Computed values

r2SCAN+rVV10 predicts that CaCuAs [P-6m2] has an average DOS within approximately ±0.2 eV of the Fermi level of 0.240 states/eV per atom and a mean Fermi velocity ⟨vF⟩ of 4.083 10⁵ m/s.
PBEsol gives Ga substituting for Zn in ZnO2 [Pa-3] (1 in 16) (remark: doubtful: the cells may be in different spin or electronic states, so their differences needn't come from the stated change) a theoretical max. energy gap near EF of 1.998 eV. Measurements on ZnO2 (Pa-3) find a band gap of 4.6 eV (nanostructure, optical absorption).
HSE06 gives Rb2LiTiCl6 (10-10) [P-3m1] (12.1 Å slab) (remark: doubtful: the cells may differ in a second way, such as a distortion that only some of them made, so their differences needn't come from the stated change) a smallest interatomic separation of 2.389 Å.
PBEsol gives the (110) surface of KTlCl2 [Fm-3m] (8.0 Å film) a VBM depth below vacuum of 5.61 eV.
PET-OMAD-S (machine-learned potential) predicts that SrPt2SnAs [P21/m] has a V/N of 21.0 Å³/atom.
r2SCAN gives HfCu2 (11-20) [P6/mmm] (6.3 Å slab) an average DOS within approximately ±0.2 eV of the Fermi level of 0.960 states/eV per atom.
LDA predicts that RbAgHgTe2 (100) [C2/m] (13.7 Å slab) has an EA of 3.89 eV.
PBEsol+DMFT predicts that CoPt5 (10-10) [P-62m] (4.1 Å slab) has a theoretical band gap of 0.00 eV.
HSE06 predicts that the (110) surface of FeRh2In [Fm-3m] (8.7 Å film) has a magnetization M of 1.16 Bohr magnetons per atom.
r2SCAN gives LaNiBN [P4/nmm] a V/N of 12.9 Å³/atom. Experimentally, LaNiBN (P4/nmm) has a volume of 13.29 Å³/atom (diffraction).
r2SCAN predicts that La2Rh4ZnGa3 [P-4m2] has an average DOS within approximately ±0.4 eV of the Fermi level of 0.461 states/eV per atom.
HSE06 predicts that Lu4NiGa12 [Im-3m] (remark: doubtful) has an average DOS within approximately ±0.4 eV of the Fermi level of 0.181 states/eV per atom.